{"compound": "Al₄Ge₄Te₃S", "space_group": "Pm", "method": "DFT-LDA", "calculated min. direct gap [eV]": 0.660}
{"compound": "Ac₂HfN₂Te₂", "space_group": "I4/mmm", "method": "r²SCAN", "calculated min. direct gap [eV]": 1.244}
{"compound": "Ca3SnF2", "space_group": "Cmcm", "system": "at 1 GPa", "method": "HSE", "calculated min. direct gap [eV]": 1.514, "median ħω of optical transitions [eV]": 2.852}
{"compound": "Ge₃As₂Sb", "space_group": "C2/m", "system": "+3% biaxial (001) strain at constant perpendicular cell length", "method": "HSEsol", "calculated min. direct gap [eV]": 0.596}
{"compound": "Pb₆Se₅Te", "space_group": "C2/m", "system": "2 GPa", "method": "revM06", "calculated min. direct gap [eV]": 2.044}
{"compound": "rocksalt CaO", "space_group": "Fm3̄m", "system": "biaxially strained by -3.6% in the (110) plane", "method": "HSE", "calculated min. direct gap [eV]": 5.523, "harmonic average of the effective mass of holes over crystal directions [m0]": 0.858, "average in-plane stress (σxx + σyy)/2 (tensile > 0) [GPa]": -10.03, "measured": "unstrained CaO (NaCl structure, Fm-3m): smallest direct gap = 6.88 eV (2 K, at X)"}
{"compound": "Ti₂SnPtS₈", "space_group": "P2/m", "system": "with the lattice vectors of Ti₂SnPtSe₈", "method": "HSE06+D3(BJ)", "calculated min. direct gap [eV]": 1.003}
{"compound": "Cu₄P₃Te₄", "space_group": "P1̄", "method": "r²SCAN", "calculated min. direct gap [eV]": 0.864}
{"compound": "Ag₂CdSiSe₂Te₂", "space_group": "Fmm2", "system": "biaxially strained by +1% in the (001) plane", "method": "r²SCAN", "calculated min. direct gap [eV]": 0.506}
{"compound": "N", "space_group": "R3̄c", "system": "0.5 GPa", "method": "RS-DDH", "remark": "doubtful: the pseudopotential, basis or grid may have caused an error", "calculated min. direct gap [eV]": 13.41, "measured": "N2 (Pa-3): optical gap = 8.5 eV (film, 6 K, VUV absorption)"}
{"compound": "CSe₂", "space_group": "Cmce", "method": "HSE06+D3", "calculated min. direct gap [eV]": 3.275}
{"compound": "Ag₂Al₂SeS₃", "space_group": "C2/m", "method": "HSE", "calculated min. direct gap [eV]": 3.833}
{"compound": "Cd₃Zn₂Te₅", "space_group": "I4̄m2", "method": "HSE", "calculated min. direct gap [eV]": 1.815, "measured": "Zn0.40Cd0.60Te (alloy, F-43m): band gap = 1.84 eV (film, 4.5 K, exciton photoluminescence plus binding energy)"}
{"compound": "Zn₂Si₂P₃Bi", "space_group": "C2", "method": "TASK", "calculated min. direct gap [eV]": 1.452}
{"compound": "K2ZnCl2Br2", "space_group": "I4/mmm", "method": "DD-RSH-CAM", "calculated min. direct gap [eV]": 5.836}
{"compound": "orthorhombic Cu₂CdGeS₄", "system": "uniaxially strained by +0.8% along [001]", "method": "r²SCAN", "calculated min. direct gap [eV]": 0.798, "measured": "unstrained Cu2CdGeS4 (orthorhombic wurtzite-like, Pmn21): band gap = 2.05 eV (quoted from earlier experiment)"}
{"compound": "Cs₂HAuBr₆", "space_group": "I4/mmm", "system": "with the lattice vectors of Cs₂HAuI₆", "method": "HSE12", "calculated min. direct gap [eV]": 2.543}
{"compound": "LaYSn2Sb2O12", "space_group": "P31m", "system": "+0.75% biaxial strain in the (0001) plane", "method": "r²SCAN0", "calculated min. direct gap [eV]": 4.635}
{"compound": "GeSSe", "space_group": "Ima2", "method": "DSH+SOC", "calculated min. direct gap [eV]": 3.283}
{"compound": "TlAuS₂", "space_group": "Cmcm", "system": "with the lattice vectors of KAuS₂", "method": "r²SCAN", "calculated min. direct gap [eV]": 1.155}
{"compound": "Sr₃MoO₆", "space_group": "P2₁/c", "system": "biaxially strained by -1% in the (100) plane", "method": "HSE", "calculated min. direct gap [eV]": 3.912}
{"compound": "Cs₂InH₅", "space_group": "P4/mmm", "method": "DSH", "calculated min. direct gap [eV]": 4.146}
{"compound": "C₁₈H₁₀Te₂", "space_group": "P2₁/c", "method": "rVV10", "calculated min. direct gap [eV]": 1.940}
{"compound": "palmierite-type Ba₃Nb₂O₈", "system": "biaxially strained by +1% in the (0001) plane", "method": "HSE", "calculated min. direct gap [eV]": 6.196}
{"compound": "SnZnSe2", "space_group": "P3m1", "method": "r²SCAN+rVV10", "calculated min. direct gap [eV]": 0.747}
{"compound": "KBaP", "space_group": "F4̄3m", "method": "HSE", "calculated min. direct gap [eV]": 2.009, "Voigt–Reuss–Hill shear modulus [GPa]": 12.97, "polycrystalline Young's modulus (Hill) [GPa]": 33.38, "c11 [GPa]": 50.91, "c12 [GPa]": 13.67, "c44 [GPa]": 10.15}
{"compound": "C₇H₄Br₂O", "space_group": "P2₁/m", "method": "RS-DDH", "calculated min. direct gap [eV]": 3.953}
{"compound": "BaCaSbH", "space_group": "P6₃mc", "method": "DD-RSH-CAM", "calculated min. direct gap [eV]": 2.492}
{"compound": "Ga₂Te₅", "space_group": "Cmc2₁", "method": "r²SCANh", "calculated min. direct gap [eV]": 1.458, "measured": "Ga2Te5 (I4/m): smallest direct gap = 1.36 eV (film, optical absorption corrected for scattering)"}
{"compound": "HgI", "space_group": "I4/mmm", "method": "GW (G0W0@r²SCAN)", "calculated min. direct gap [eV]": 3.203}
{"compound": "chalcopyrite ZnGeAs2", "space_group": "I-42d", "system": "at 1 GPa", "method": "HSE", "calculated min. direct gap [eV]": 1.123, "measured": "ZnGeAs2 (chalcopyrite, I-42d) at ambient pressure: band gap = 1.15 eV (at Γ)"}
{"compound": "4H-SiC", "system": "[11̄00]–[0001] shear strain: +2.4%", "method": "HSE", "calculated min. direct gap [eV]": 4.375, "harmonic average of the effective mass of holes over crystal directions [m0]": 0.609, "elastic strain energy [meV/atom]": 3.177, "shear stress [GPa]": 4.129, "measured": "unstrained SiC (3C, F-43m): smallest direct gap = 6.0 eV (298 K); unstrained SiC (4H, P63mc): hole mass = 1 m_e (density-of-states)"}